Task: estimate the DFT-r2SCAN result for CaC2-type LuC2 (I4/mmm).
Answer: density of states N(E) averaged over approximately E_F ± 0.2 eV 0.217 states/eV per atom, mean carrier speed at the Fermi energy 10.63 10⁵ m/s, Drude ħω_p (rms average over x, y and z) 7.575 eV, ab-plane unscreened plasma frequency 7.048 eV, bare c-axis plasma frequency ω_p,c 8.532 eV and direction-averaged ρλ 9.792 10⁻¹⁶ Ω m²

Q: What does WC give for the Hf-Au compound Hf2Au (#139)?
A: The calculated E_gap is 0.00 eV.

Task: estimate the PBE+D4 result for Ba2BeN2 (I4/mmm).
Answer: ΔH_f -0.82 eV per atom

Q: What does DFT (LDA) give for the Al-Cu compound AlCu (#166)?
A: The mean atomic volume is 12.8 Å^3/atom.
Experimentally, AlCu (C2/m) has a volume of 14.03 Å³/atom (diffraction).

Q: What does PET-OMat-S (machine-learned potential) give for SrCP2 (#166)?
A: The mean atomic volume is 31.3 Å^3/atom.

Q: What does DFT-PBEsol give for the lutetium nickel silicide LuNi2Si2 (#139)?
A: The density of states N(E) averaged over approximately E_F ± 0.2 eV is 0.620 states/eV per atom, the isotropic shear modulus μ (Hill approximation) is 72.88 GPa, the Young's modulus (Voigt–Reuss–Hill average) is 188.8 GPa, the elastic stiffness constant C11 is 244.5 GPa, the elastic stiffness constant C12 is 79.31 GPa and the elastic stiffness constant C13 is 122.2 GPa.

Q: What does DFT-HSE06 give for TiCl2 (Fm-3m)?
A: The max. atomic spin moment m_s is 1.616 Bohr magnetons.

Task: estimate the GFN1-xTB (tight binding) result for Ti (Fm-3m) (-0.8% biaxial strain in the (111) plane).
Answer: mean atomic volume 18.2 Å^3/atom
As measured, unstrained Ti (P63/mmc) has a volume of 17.64 Å³/atom (diffraction).

Task: estimate the DFT-PBE result for the Ru-Rh compound RuRh (#164).
Answer: in-plane ρλ product 4.431 10⁻¹⁶ Ω m² and ρ_0λ along c 6.333 10⁻¹⁶ Ω m²

Task: estimate the PBE0 result for AlBPSb (#156) (+1.6% [0001] uniaxial strain).
Answer: calculated E_gap 1.89 eV

Task: estimate the PBE0@PBE result for NaPCO (#160).
Answer: calculated E_gap 4.27 eV

Q: What does DFT-PBEsol give for γ-CuBr (F-43m)?
A: The mean atomic volume is 21.8 Å^3/atom.
Experiment gives it a volume of 23.09 Å³/atom (diffraction).

Task: estimate the SCAN result for B3 zinc oxide (+1.5% biaxial strain in (001), no Poisson relaxation).
Answer: calculated direct band gap 0.985 eV
Experiment gives unstrained ZnO (zinc blende, F-43m) a band gap of 3.27 eV.

Task: estimate the DFT (LDA) result for rorisite (CaFCl) (P4/nmm) (-3% biaxial strain in the (001) plane).
Answer: calculated E_gap 5.32 eV

Task: estimate the DFT-r2SCAN result for the Ag-Cu-Sn compound AgCuSn2 (#164).
Answer: θ_D^el 230.8 K

Q: What does GFN1-xTB (tight binding) give for graphite (carbon) (#194) (-3% [11-20] uniaxial strain)?
A: The energy difference ΔE with respect to the unstrained lattice is 26.68 meV per atom and the longitudinal stress in uniaxial tension (+) or compression (−) is -34.11 GPa.

Q: What does PBE+D4 give for w-aluminum nitride ((0001) biaxial strain, ε = +1%)?
A: The mean atomic volume is 10.5 Å^3/atom.
As measured, unstrained AlN (P63mc) has a volume of 10.43 Å³/atom (diffraction).

Task: estimate the PET-OMAD-S (machine-learned potential) result for SnGeSi4 (#119) ((001) biaxial strain, ε = +4.5%).
Answer: mean atomic volume 23.4 Å^3/atom

Task: estimate the DFT (LDA) result for BeZnSeTe (P3m1) (+1.5% biaxial strain in the (0001) plane).
Answer: energy difference ΔE with respect to the unstrained lattice 3.934 meV per atom and average in-plane stress (σ_xx + σ_yy)/2 (tensile > 0) 2.120 GPa

Task: estimate the DFT-PBEsol result for zinc-blende GaSb (F-43m).
Answer: bulk modulus B 52 GPa
When GaSb (F-43m) is measured, the bulk modulus is 56.43 GPa.

Task: estimate the PET-OMAD-S (machine-learned potential) result for the hafnium tungsten aluminum carbide HfWAlC (#187).
Answer: isotropic shear modulus μ (Hill approximation) 106.4 GPa, Young's modulus (Voigt–Reuss–Hill average) 264.1 GPa, elastic stiffness constant C11 298.1 GPa, elastic stiffness constant C12 91.32 GPa, elastic stiffness constant C13 117.6 GPa and elastic stiffness constant C33 280.6 GPa

Q: What does DFT (LDA) give for the Ba-Hg compound BaHg (#221)?
A: The calculated E_gap is 0.00 eV.
Measurements on it find a band gap of 0 eV (CsCl type, a metal, no gap).

Q: What does GW (G₀W₀@PBE) give for cubic calcium fluoride (+0.5% [001] uniaxial strain)?
A: The calculated E_gap is 10.65 eV.
Measurements on unstrained CaF2 (Fm-3m) find a band gap of 12.0 eV (approximate value).

Q: What does DFT-PBE give for CuAu-ordered GaAlN2 ((001) biaxial strain, ε = +2.4%)?
A: The calculated direct band gap is 2.755 eV.

Q: What does DFT-PBEsol give for the platinum silicide Pt2Si3 (#164)?
A: The mean atomic volume is 15.8 Å^3/atom.

Q: What does PET-OMAD-S (machine-learned potential) give for the Al-Cu compound Al3Cu (#221)?
A: The isotropic shear modulus μ (Hill approximation) is 33.77 GPa, the Young's modulus (Voigt–Reuss–Hill average) is 89.42 GPa, the maximum zone-centre vibrational frequency of the computational cell is 327.8 1/cm, the ΔE_mix vs. Fm-3m Cu and Fm-3m Al is -33.47 meV per atom, the VRH Poisson's ratio is 0.324 and the isotropic aggregate V_P is 5.638 km/s.

Task: estimate the WC result for ceria (CeO2) (Fm-3m) (+1.5% biaxial strain in the (001) plane, other dimensions held) (remark: doubtful).
Answer: hole effective mass m_h* harmonically averaged over directions 1.437 mₑ

Q: What does DFT-r2SCAN give for BN (F-43m) (at 4 GPa)?
A: The calculated E_gap is 5.02 eV.
When BN (zincblende, F-43m) at ambient pressure is measured, the band gap is 6.4 eV (300 K).

Q: What does DFT-PBEsol give for hcp rhenium (pressure: 5 GPa)?
A: The basal-plane resistivity due to electron-phonon scattering at room temperature is 13.23 uOhm cm, the phonon resistivity ρ_ph parallel to c at room temperature is 9.309 uOhm cm, the λ_ep is 0.645 and the electronic mean free path at room temperature is 5.836 nm.
In the lab, Re (P63/mmc) at ambient pressure shows an electron–phonon coupling constant of 0.46 (by McMillan's formula, McMillan formula from Tc and Debye temperature). In the lab, Re (hcp, P63/mmc) at ambient pressure shows a resistivity of 21.02 μΩ cm (single crystal, in the basal plane, 300 K) and a resistivity of 17.63 μΩ cm (single crystal, along c, 300 K).

Q: What does DFT-PBEsol give for zinc-blende GaAs (F-43m) (at 2 GPa)?
A: The effective mass of electrons is 0.04 mₑ.
Experiment gives GaAs (F-43m) at ambient pressure an electron mass of 0.065 m_e (298 K).

Q: What does PET-OMAD-S (machine-learned potential) give for the Ru-Mo-Ni compound Ru2MoNi (#187) (remark: without LO-TO splitting)?
A: The ω_max(Γ) is 246 1/cm.

Q: What does MACE-MPA-0 (machine-learned potential) give for the Hf-Ni compound Hf2Ni (#140)?
A: The ΔH_f is -0.34 eV per atom.